First-principles data

Ti5TaCo6 (Cmmm, #65)
functional: EAM (force field)
remark: without LO-TO splitting
highest Γ-point phonon frequency: 303 cm⁻¹

fluorine (Cmce, #64)
functional: r2SCAN+D3(BJ)
remark: doubtful
unit-cell edge length a: 4.907 Å
b-axis lattice constant: 3.250 Å
cell length c: 6.438 Å
mean distance to the closest neighbouring atom: 1.416 Å

CuSn2Zn3O6 (P4mm, #99)
functional: rev-vdW-DF2
ΔEf: -1.13 eV atom⁻¹

PtCo2PdNi4 (Pmmm, #47), +0.5% uniaxial deformation along [100]
functional: DFT-r2SCAN
remark: doubtful: the cells may be in different spin or electronic states, so their differences needn't come from the stated change
mean density of states in a window of roughly ±0.2 eV centred on EF: 1.038 states/eV per atom
spin polarisation near the Fermi level: -75.06 %
maximum local spin moment: 2.070 μ_B

Hf6ZnAl5 (Cmmm)
functional: BEEF-vdW
mean density of states in a window of roughly ±0.4 eV centred on EF: 0.743 states/eV per atom

CuAg4Zn4 (I4/mmm, #139)
functional: DFT-r2SCAN
cell volume per atom: 15.1 Å3/atom

Na2VS2F (C2/m), at 16 GPa
functional: MACE-MPA-0 (machine-learned potential)
cell volume per atom: 13.4 Å3/atom

half-Heusler ErNiBi (F-43m, #216)
functional: DFT-PBEsol
unit-cell edge length a: 6.387 Å
mass per unit volume: 11.09 g/cc
mean distance to the closest neighbouring atom: 2.766 Å
lab value: a = 6.386 Å (polycrystal, powder X-ray diffraction)

La4Pt3Au (Pmm2, #25)
functional: DFT-r2SCAN
remark: doubtful: it includes the strain energy of another functional's geometry
ΔEf: -1.16 eV atom⁻¹

CeNi2P2 (I4/mmm), -0.8% biaxial strain in the (100) plane
functional: DFT-r2SCAN
remark: doubtful: the average over energy may be far from the value at the Fermi level itself, and can even change the other way
mean density of states in a window of roughly ±0.2 eV centred on EF: 0.848 states/eV per atom

LaInAl2O6 (R32, #155)
functional: DFT-PBEsol
remark: doubtful
hole effective mass mh* harmonically averaged over directions: 1.707 m0

NaLaNiCuAs2 (P-6m2, #187), -0.8% biaxial strain parallel to (0001)
functional: r2SCAN-L
calculated energy gap: 0.00 eV

manganese tetraboride (Pnnm, #58), +2.25% uniaxial deformation along [100]
functional: r2SCAN+rVV10
calculated energy gap: 0.00 eV

Zr2VCo2Cu (P21/m, #11)
functional: DFT-r2SCAN
mean density of states in a window of roughly ±0.4 eV centred on EF: 0.992 states/eV per atom
energy relative to the C2/m ordering: -15.52 meV/atom

RuIrCuZn (F-43m, #216)
functional: DFT-r2SCAN
mean Fermi velocity ⟨vF⟩: 2.270 10⁵ m/s

CoPt3Ni4 (C2/m)
functional: EAM (force field)
remark: without LO-TO splitting
highest Γ-point phonon frequency: 282 cm⁻¹